DFT results

At the PBE+D3(BJ) level, NbMoS4 in Pm shows a ρ$_{calc}$ of 4.981 g/cm³, a mean nearest-neighbour distance of 2.416 angstrom, a cell parameter a of 5.606 angstrom, a b-axis length of 3.234 angstrom, a c of 6.129 angstrom and an angle β between the conventional lattice vectors a and c of 107.9 deg.
According to RPBE, Sn$_{2}$HfZrO$_{6}$ in P4/mmm (remark: doubtful) has an effective mass of electrons of 0.26 mₑ.
According to Stillinger-Weber (force field), Zn$_{6}$SeTe$_{5}$ in P3m1 (+2% strain applied along the [1$\bar{1}$00] axis) has an E$_{strained}$ − E$_{unstrained}$ of 2.059 meV/atom and a uniaxial stress σ (positive in tension) of 1.188 GPa.
At the PBEsol level, Cs$_{2}$ScTlCl$_{6}$ in Fm$\bar{3}$m (biaxial ε$_{∥}$ = +1.6%, (001) plane) shows a ρ$_{calc}$ of 3.602 g/cm³, a mean nearest-neighbour distance of 2.811 angstrom, a shortest bond length from Sc to its first coordination sphere of 2.462 angstrom, a distance from Sc to its farthest first-shell neighbor of 2.488 angstrom and an out-of-plane strain ε$_{⊥}$ for the (001) orientation of -0.475 %.
When NiAs (P63/mmc) is measured, the volume is 14.07 Å³/atom (diffraction). At the MACE-MPA-0 (machine-learned potential) level, nickeline (NiAs) in P63/mmc shows a mean atomic volume of 15 Å^3/atom.
At the MACE-MPA-0 (machine-learned potential) level, La$_{2}$YTi$_{3}$O$_{9}$ in P$\bar{3}$m1 shows a softest optical mode frequency at q = 0 (negative if unstable) of -182.8 1/cm.
At the PBE level, Ag$_{5}$Pb$_{2}$O$_{6}$ in P$\bar{3}$1m (biaxial ε$_{∥}$ = -1.5%, (11$\bar{2}$0) plane) shows an electronic density of states near the Fermi level (within about 0.4 eV) of 0.115 states/eV per atom, an E$_{strained}$ − E$_{unstrained}$ of 2.992 meV/atom and a direction-averaged in-plane stress σ$_{ip}$ (positive for tension) of -1.883 GPa.
According to PBEsol, CoAg$_{3}$ in Pmm2 (+3% strain applied along the [100] axis) has a cell parameter a of 2.811 angstrom, a b-axis length of 4.556 angstrom, a c of 4.798 angstrom, a ρ$_{calc}$ of 10.34 g/cm³, a mean nearest-neighbour distance of 2.750 angstrom and a shortest bond length from Co to its first coordination sphere of 2.768 angstrom.
According to r2SCAN, Na$_{2}$CO$_{3}$ in P6$_{3}$/mmc (biaxial ε$_{∥}$ = +3%, (0001) plane) (remark: doubtful) has a hole conductivity effective mass (directional harmonic mean) of 2.296 mₑ.
At the HSE03 level, K2SbNbO6 in Pmm2 shows a calculated min. direct gap of 2.917 eV.
According to PBE, HfMo$_{2}$N$_{3}$ in P$\bar{3}$m1 has a ρ$_{calc}$ of 10.70 g/cm³, a mean nearest-neighbour distance of 2.206 angstrom, a cell parameter a of 2.924 angstrom and a c of 17.28 angstrom.
According to PBE+D3(BJ), Ge$_{5}$Si$_{2}$C$_{3}$ in R3m has an electronic density of states near the Fermi level (within about 0.2 eV) of 0.174 states/eV per atom.
According to GFN1-xTB (tight binding), a sheet of PbSe (isotropic in-plane strain of -1%) has a softest optical mode frequency at q = 0 (negative if unstable) of 43.94 1/cm.
According to LDA, IrCo$_{4}$Ni$_{2}$ in Cm has a cell parameter a of 8.180 angstrom, a b-axis length of 2.507 angstrom, a c of 7.307 angstrom, a ρ$_{calc}$ of 12.14 g/cm³, a mean nearest-neighbour distance of 2.413 angstrom and an angle β between the conventional lattice vectors a and c of 95.21 deg.
According to PBEsol, Co$_{3}$Ir in P4/mmm has a mean atomic volume of 11 Å^3/atom.
According to SevenNet-l3i5 (machine-learned potential), ScCuTe$_{2}$ in P3m1 has a C$_{44}$ of 16.12 GPa, a Poisson's ratio ν$_{H}$ in the Hill approximation of 0.365, a speed of sound (longitudinal, polycrystalline) of 3.732 km/s, a polycrystalline transverse sound velocity of 1.722 km/s and an elastic Debye temperature θ$_{D}$ of 194.3 K.
According to PBEsol, L11 CoPt (-3% strain applied along the [0001] axis) (remark: doubtful) has an E$_{strained}$ − E$_{unstrained}$ of 15.00 meV/atom.
According to MS2, ScGaAlN$_{3}$ in I4mm has a hole conductivity effective mass (directional harmonic mean) of 0.357 mₑ.
According to r2SCAN, Sc$_{4}$InAlN$_{6}$ in C2/m (-2% strain applied along the [001] axis) has an E$_{strained}$ − E$_{unstrained}$ of 5.581 meV/atom and a uniaxial stress σ (positive in tension) of -8.141 GPa.
When MnFeO3 (bixbyite, Ia-3) is measured, the density is 4.945 g/cm³. According to PBEsol, MnFeO$_{3}$ in R3c has a cell parameter a of 4.950 angstrom, a c of 13.39 angstrom, a ρ$_{calc}$ of 5.569 g/cm³, a mean nearest-neighbour distance of 1.915 angstrom, a shortest bond length from O to its first coordination sphere of 1.902 angstrom and a distance from O to its farthest first-shell neighbor of 2.121 angstrom.
According to LDA, Pb$_{3}$ZrTi$_{2}$O$_{9}$ in Cmmm has a mean atomic volume of 13 Å^3/atom.
According to r2SCAN, TiTaRu$_{2}$ in P4/mmm has a formation enthalpy of -0.6 eV per atom.
According to SevenNet-0 (machine-learned potential), MgMn in Pm$\bar{3}$m has a mean atomic volume of 17 Å^3/atom.
In experiments on Mn3Ga (I4/mmm), the ordered moment is 3.29 μB (D0_22, for Mn, 2b site, total magnitude, tilted 21 deg from c-axis, neutron diffraction). At the PBE level, D022 Mn3Ga in I4/mmm shows an electronic density of states near the Fermi level (within about 0.2 eV) of 0.788 states/eV per atom, a mean Fermi speed of 2.893 10⁵ m/s, a spin polarization near E$_{F}$ of -53.56 % and a highest spin magnetic moment among all atomic sites of 2.835 Bohr magnetons.